HSE06 run on Bi₄Sb₂SeTe₈, sheet finished: calculated largest E_g near the Fermi energy = 1.135 eV, calculated energy separation between the highest filled and lowest empty states = 1.135 eV
HSE06 run on Cs₃CdH₅ in I4/mcm, Cu-on-Cd substitution, 1-in-4 replacement finished: calculated largest E_g near the Fermi energy = 2.273 eV, calculated energy separation between the highest filled and lowest empty states = 1.202 eV, total magnetic moment per cell = 1 μB, maximum local spin moment = 0.508 μB
r²SCAN0 run on K3F2Br in Immm finished: calculated largest E_g near the Fermi energy = 7.002 eV, calculated energy separation between the highest filled and lowest empty states = 7.002 eV
LDA run on Sr₂SnO₄ in P4₂/ncm finished: calculated largest E_g near the Fermi energy = 2.721 eV, calculated energy separation between the highest filled and lowest empty states = 2.721 eV; vs observed: Sr2SnO4 (Cmce): optical gap 4.6 eV (roughly, at an unstated temperature, by optical absorption)
HSE06 run on Cd₈S₄SeTe₃ in Pm, P-on-S substitution (site 2 of 4), 1-in-8 replacement finished: calculated largest E_g near the Fermi energy = 0.993 eV, calculated energy separation between the highest filled and lowest empty states = 0.000 eV
HSE06 run on RbKHgTe in F4̄3m, Ba-on-K substitution, 1-in-8 replacement finished: calculated largest E_g near the Fermi energy = 2.170 eV, maximum local spin moment = 0.061 μB
HSE06 run on NaCaYF₆ in P3, neutral F self-interstitial, supercell size: 27 atoms finished: calculated largest E_g near the Fermi energy = 6.195 eV, calculated energy separation between the highest filled and lowest empty states = 3.731 eV, total magnetic moment per cell = 1 μB, maximum local spin moment = 0.674 μB
HLE17 run on CdAs₂ in I4₁22, Bi-on-As substitution, 1-in-16 replacement finished: calculated largest E_g near the Fermi energy = 0.433 eV, calculated energy separation between the highest filled and lowest empty states = 0.433 eV; vs observed: undoped CdAs2 (I4122): band gap 1.0 eV (298 K)
HLE16 run on Mg₂TiO₄ in P4₁22, Sc-on-Ti substitution, 1-in-4 replacement finished: calculated largest E_g near the Fermi energy = 3.063 eV, calculated energy separation between the highest filled and lowest empty states = 0.000 eV
r2SCAN run on MgVO3 in Cmcm, Al substituting for V, 1 in 8 (remark: doubtful: the cell's symmetry or starting geometry may have kept it from a lower structure) finished: calculated largest E_g near the Fermi energy = 1.594 eV, calculated energy separation between the highest filled and lowest empty states = 0.000 eV
r²SCANh run on GaAlS₃ in Pnma, neutral vacancy on the Al sublattice, supercell size: 40 atoms (remark: doubtful: the cell, or its vacuum, may be too small for this result) finished: calculated largest E_g near the Fermi energy = 2.901 eV, calculated energy separation between the highest filled and lowest empty states = 0.269 eV, total magnetic moment per cell = 1 μB, maximum local spin moment = 0.181 μB
B3LYP run on Ga₂Al₃BN₆ in R3, neutral vacancy on the B sublattice, supercell size: 48 atoms finished: calculated largest E_g near the Fermi energy = 2.951 eV, calculated energy separation between the highest filled and lowest empty states = 1.587 eV, total magnetic moment per cell = 3 μB, maximum local spin moment = 0.552 μB
r2SCAN run on ScIn₄N₅ in Cm, Sn-on-In substitution (site 4 of 4), 1-in-12 replacement finished: calculated largest E_g near the Fermi energy = 0.758 eV, calculated energy separation between the highest filled and lowest empty states = 0.000 eV
r²SCAN+rVV10 run on WSTe, Sb-on-Te substitution in a sheet, 1-in-12 replacement (remark: doubtful: the cells may be in different spin or electronic states, so their differences needn't come from the stated change) finished: calculated largest E_g near the Fermi energy = 1.141 eV, calculated energy separation between the highest filled and lowest empty states = 0.000 eV
DD-r²SCANH run on CdZnIn₄O₈ in R3m, neutral Cd-on-Zn antisite defect, supercell size: 56 atoms finished: calculated largest E_g near the Fermi energy = 2.780 eV, calculated energy separation between the highest filled and lowest empty states = 2.780 eV
HSE06 run on B2 KF, S-on-F substitution, 1-in-16 replacement finished: calculated largest E_g near the Fermi energy = 4.760 eV, calculated energy separation between the highest filled and lowest empty states = 1.434 eV, total magnetic moment per cell = 1 μB, maximum local spin moment = 0.741 μB; vs observed: undoped KF (rocksalt, Fm-3m): band gap 10.7 eV
DD-RSH-CAM run on BeO in P42/mnm, Au substituting for Be, 1 in 32 (remark: doubtful) finished: calculated largest E_g near the Fermi energy = 4.620 eV; vs observed: undoped BeO (P63mc): band gap 10.59 eV (ground-state structure, not zinc-blende)
SCAN+rVV10 run on RbKI₂O₆ in Pm, neutral vacancy on the O sublattice (1-fold site), supercell size: 30 atoms finished: calculated largest E_g near the Fermi energy = 2.277 eV, calculated energy separation between the highest filled and lowest empty states = 2.277 eV
r²SCANh run on ferroelectric RbH₂PO₄ in Fdd2, neutral vacancy on the Rb sublattice, supercell size: 32 atoms finished: calculated largest E_g near the Fermi energy = 6.034 eV, calculated energy separation between the highest filled and lowest empty states = 0.314 eV, total magnetic moment per cell = 1 μB, maximum local spin moment = 0.224 μB
HSE06 run on α-cristobalite SiO₂ in P4₁2₁2, Au-on-Si substitution, with 12.5% gold finished: calculated largest E_g near the Fermi energy = 3.148 eV, calculated energy separation between the highest filled and lowest empty states = 1.034 eV, total magnetic moment per cell = 1 μB, maximum local spin moment = 0.297 μB; vs observed: undoped SiO2 (quartz, P3121): band gap 9.0 eV (approximate)
HSE06 run on BaLa₂PdO₅ in P4/mbm, Se-on-O substitution (6-fold site), 1-in-20 replacement finished: calculated largest E_g near the Fermi energy = 3.648 eV, calculated energy separation between the highest filled and lowest empty states = 3.648 eV
optB86b-vdW run on In₇GaP₆As₂ in Pm finished: calculated largest E_g near the Fermi energy = 0.266 eV, calculated energy separation between the highest filled and lowest empty states = 0.266 eV
LDA run on Mg3CdSe4 in P-43m, Sb substituting for Se, 1 in 16 finished: calculated largest E_g near the Fermi energy = 0.773 eV, calculated energy separation between the highest filled and lowest empty states = 0.000 eV
HSE06 run on MgCd₂Zn₃Te₆ in Pmm2 finished: calculated largest E_g near the Fermi energy = 1.968 eV, calculated energy separation between the highest filled and lowest empty states = 1.968 eV
vdW-DF2 run on KFeSSe in P2, neutral Se vacancy, 32-atom cell finished: calculated largest E_g near the Fermi energy = 0.404 eV, calculated energy separation between the highest filled and lowest empty states = 0.404 eV
HISS run on ZnO in P3m1 finished: calculated largest E_g near the Fermi energy = 3.366 eV, calculated energy separation between the highest filled and lowest empty states = 3.366 eV; vs observed: ZnO (phase not stated): band gap 3.2 eV (near room temperature)
HSE06 run on RbLiTe in P4/nmm finished: calculated largest E_g near the Fermi energy = 3.082 eV, calculated energy separation between the highest filled and lowest empty states = 3.082 eV
rev-vdW-DF2 run on MoSTe in P6̄m2, As-on-S substitution, 1-in-8 replacement finished: calculated largest E_g near the Fermi energy = 0.269 eV, calculated energy separation between the highest filled and lowest empty states = 0.000 eV
DD-RSH-CAM run on La₂Y₂Lu₂O₉ in P3̄m1, Sc-on-Y substitution, 1-in-6 replacement finished: calculated largest E_g near the Fermi energy = 6.558 eV, calculated energy separation between the highest filled and lowest empty states = 6.558 eV
PBEsol+D3(BJ) run on AgZnPS₄ in I4̄, Si-on-P substitution, 1-in-5 replacement finished: calculated largest E_g near the Fermi energy = 2.276 eV, calculated energy separation between the highest filled and lowest empty states = 0.000 eV; vs observed: undoped AgZnPS4 (phase not stated): band gap 2.76 eV
PBEsol run on KSrRhH6 in F-43m finished: calculated largest E_g near the Fermi energy = 2.926 eV, calculated energy separation between the highest filled and lowest empty states = 2.926 eV
HSE06 run on Zr₂TiSiO₈ in Cmm2, neutral vacancy on the Ti sublattice, supercell size: 48 atoms finished: calculated largest E_g near the Fermi energy = 1.698 eV, calculated energy separation between the highest filled and lowest empty states = 1.698 eV, total magnetic moment per cell = 4 μB, maximum local spin moment = 0.749 μB